With DFT-LDA, we obtain for chalcopyrite ZnSnP2 in I-42d a theoretical widest gap near the Fermi level of 0.829 eV and a theoretical gap between filled and empty levels of 0.829 eV. When it is measured, the band gap is 1.6 eV (chalcopyrite, direct, approximate value). Calculations on a neutral Ru interstitial in SrRuP in P4/nmm (24-atom cell, from the pure elements) with r2SCAN meta-GGA yield a formation energy of 1.7 eV. Calculations on hexagonal U$_{3}$O$_{8}$ with PBEsol+U+SOC (remark: doubtful: the moment doesn't fit the electron count, so bands are partly filled on this k-mesh) yield a theoretical widest gap near the Fermi level of 1.434 eV and a theoretical gap between filled and empty levels of 0.000 eV. In the lab, U3O8 (Amm2) shows a band gap of 1.89 eV (film, UV-vis spectroscopy). With DFT-LDA, we obtain for Ta2PtPd4 in C2/m a density of states within about 0.2 eV of the Fermi level of 0.550 states/eV per atom. With DFT (PBEsol), we obtain for nickel substituting for manganese in Mn$_{2}$ZnGa in Fm$\bar{3}$m, no. 225 (substitution level 1/16) a lattice constant a of 5.830 Å, a mean distance from the doped site to its 8 nearest neighbours of 2.484 Å and a change in volume per atom of -0.460 %. With DFT (PBEsol), we obtain for Zn substituting for Ag in Ag2CdSnS4 in Pmn21 (1 in 8) (remark: doubtful) a theoretical widest gap near the Fermi level of 0.417 eV. With WC, we obtain for the Ra$_{2}$Sn(111) surface in Fm$\bar{3}$m, no. 225 (19.6 Å thick) (remark: doubtful: it includes the strain energy of another functional's geometry) a surface energy of 0.3 J/m². With AM05, we obtain for CuAg$_{3}$Zn$_{2}$Si$_{2}$S$_{8}$ in C2, no. 5 a mean electron effective mass of 0.20 electron masses. Calculations on the Co$_{2}$PtNi$_{8}$(001) surface in C2/m, no. 12 (10.7 Å thick) with MACE-MPA-0 (machine-learned potential) yield a surface energy of 2.9 J/m². With r2SCAN meta-GGA, we obtain for Ag$_{5}$Au$_{3}$CuSn$_{2}$ in Cm, no. 8 a formation energy of 0.0 eV per atom. Calculations on the KPtF$_{6}$(11$\bar{2}$0) surface in R$\bar{3}$m, no. 166 (3.8 Å thick) with DFT (PBEsol) yield a work function of 8.0 eV. Calculations on the In$_{2}$SnBr$_{2}$I$_{2}$(010) surface in C2/m, no. 12 (10.8 Å thick) with PET-OMat-S (machine-learned potential) yield a surface energy of 0.1 J/m².